Calculated properties

Formula	Symmetry	System	Theory	Calculated bandgap [eV]	experiment
BrGeH3	Cmc21, no. 36	-	HSE06+D3	5.4	-
AgBiSr2	P4/mmm, no. 123	initial space group P4/mmm, form 1	DFT (PBEsol)	0.0	-
Br4CsCu2Tl	I222, no. 23	-	DFT (LDA)	2.5	-
Ti2Si	I4/mcm	on the lattice of V2Si	vdW-DF-cx	0.0	-
Al5As5InSb	Cm, no. 8	-	evGW0@r2SCAN	1.8	-
N2RbV	Fd-3m, no. 227	in the CsVN2 lattice	hybrid DFT (HSE06)	1.2	-
C2H12N12O4	C2/c	at 3 GPa	DD-r2SCANH	4.7	-
alpha-trisilicon tetranitride	P31c, no. 159	+1.8% [0001]/[11-20] shear strain	hybrid DFT (HSE06)	6.1	unstrained Si3N4 (P31c): optical gap = 5.6 eV (powder, diffuse reflectance edge)
AsGa4PSb2	Amm2, no. 38	-	hybrid DFT (HSE06)	0.7	-
ordered CdS0.25Se0.75	Pmm2, no. 25	-	r2SCANh	1.7	-
Al4Ca2Ga3Pd	P-4m2, no. 115	-	vdW-DF3-opt1	0.0	-
Pb4Se3Te	R3m	-	evGW0@r2SCAN	1.1	-
Fe2Ge3Nb2Sc2Si	Cm, no. 8	+1.5% biaxial strain in (100), no Poisson relaxation	hybrid DFT (HSE06)	0.0	-
Ba3O7Ti2	Imm2, no. 44	-	hybrid DFT (HSE06)	3.6	-
wurtzite gallium monoarsenide	P63mc, no. 186	ε_biax = +1.5% in the (11-20) plane	hybrid DFT (HSE06)	1.0	unstrained GaAs (cubic, F-43m): band gap = 1.42 eV (direct)
carbon bisulfide (CS2)	P42/mnm, no. 136	-	PBEsol0	4.8	-
Cd6S5Te	C2, no. 5	-	DFT (PBEsol)	0.8	-
C14H14NiO16	P-1	-	OFR2	1.5	-
O12Sc6Te	R-3, no. 148	at 12 GPa	DFT (PBEsol)	3.7	-
CoO2S2Sr2Zn	P3m1, no. 156	-	PBEsol+DMFT	2.6	-
AgAl3Eu	I4mm, no. 107	-	hybrid DFT (HSE06)	0.0	-
AlGa6P6Sb	R3m, no. 160	-	DFT (r2SCAN)	0.2	-
Hf3NV	Pm-3m, no. 221	-	hybrid DFT (HSE06)	0.0	-
MoN5Ti3V	R3m, no. 160	-	hybrid DFT (HSE06)	0.0	-
CaO4Y2	Fd-3m, no. 227	in the CaLa2O4 lattice	WC	3.5	-
BPd2	I4/mcm, no. 140	-	hybrid DFT (HSE06)	0.0	-
Ag2InBiI6	R3	on the lattice of K2InBiI6	hybrid DFT (HSE06)	2.6	-
Zr2BN	Cmcm	-	MS1	0.0	-
MnPd6Sc	P4/mmm, no. 123	-	HSE12s	0.0	-
Cr2N5Nb2Ta	P1, no. 1	-	DFT (PBEsol)	0.0	-
Hg3MgSe2Te2	Cmm2, no. 35	in the MgCd3Se2Te2 lattice	r2SCAN0	1.5	-
C6H12O6Re2S2	P-1, no. 2	at 2 GPa	DD-PBE0	4.2	-